Computed values

| Compound | Symmetry | System | Functional | Remark | Highest phonon wavenumber at q = 0 (without LO–TO splitting) [cm⁻¹] | measured |
|---|---|---|---|---|---|---|
| TiW | P2_1/m, monoclinic | +0.5% isotropic strain within the (001) plane | PBEsol | without LO-TO splitting | 265 | - |
| titanium(IV) oxide | P3_221, trigonal | +0.8% isotropic strain within the (0001) plane | PW91 | without LO-TO splitting | 962 | unstrained TiO2 (rutile, P42/mnm): highest zone-centre phonon = 826 cm⁻¹ (Raman) |
| CdI2 | - | sheet, +0.75% biaxial strain in its plane | WC | without LO-TO splitting | 154 | - |
| NbZrGe2O8 | I-4m2 | - | MACE-MPA-0 (machine-learned potential) | without LO-TO splitting | 820 | - |
| AuSbMo2O8 | P2, monoclinic | - | MACE-MPA-0 (machine-learned potential) | without LO-TO splitting | 778 | - |
| hcp titanium | - | uniaxial strain ∥ [0001]: +2.25% | PET-OMAD-S (machine-learned potential) | without LO-TO splitting | 196 | - |
| NaBiF2Br2 | P4mm, tetragonal | +2% isotropic strain within the (001) plane | PBE | without LO-TO splitting | 270 | - |
| Cd4Te3Se | P-43m, cubic | -3% isotropic strain within the (111) plane | PET-OMAD-S (machine-learned potential) | without LO-TO splitting | 179 | - |
| zinc-blende BP | F-43m | +0.75% biaxial strain in the (001) plane | r²SCAN+D3(BJ)-ATM | without LO-TO splitting | 817 | unstrained BP (zinc blende, F-43m): highest zone-centre phonon = 794 cm⁻¹ (300 K, Raman scattering) |
| La5In3 | P6_3/mcm, hexagonal | - | PBE+D3(BJ) | doubtful: it relaxed to a cell whose proportions differ from the given one's by over 8%; without LO-TO splitting | 126 | - |
| indium(II) telluride | - | sheet, +1% in-plane biaxial strain | PBE | without LO-TO splitting | 192 | - |
| Nb4AsP3 | C2, monoclinic | - | PET-OMat-S (machine-learned potential) | without LO-TO splitting | 379 | - |
| NaCl-type vanadium monohydride | - | - | PBEsol | without LO-TO splitting | 1048 | - |
| SnPb2Si3Ge6 | P31m, trigonal | - | r2SCAN | without LO-TO splitting | 347 | - |
| HgSiNP | P3m1 | +0.75% uniaxial strain along [11-20] | PBE | without LO-TO splitting | 913 | - |
| MoC | F-43m | on the lattice of TaC | PET-MAD-S 1.6 (machine-learned potential) | without LO-TO splitting | 441 | - |